Simulation summary

When Fe (Im-3m, no. 229) (ferromagnetic) is calculated with PBEsol on rescaled RPBE geometries, the net magnetic moment μ is 2.08 μB per atom. Experiment gives it a saturation moment per atom of 2.22 μB (magnetization).
When Co (Fm-3m) (ferromagnetic) is calculated with PBEsol on rescaled RPBE geometries, the net magnetic moment μ is 1.60 μB per atom. In experiments on Co (Fm-3m), the saturation moment per atom is 1.74 μB (fcc, saturation magnetization).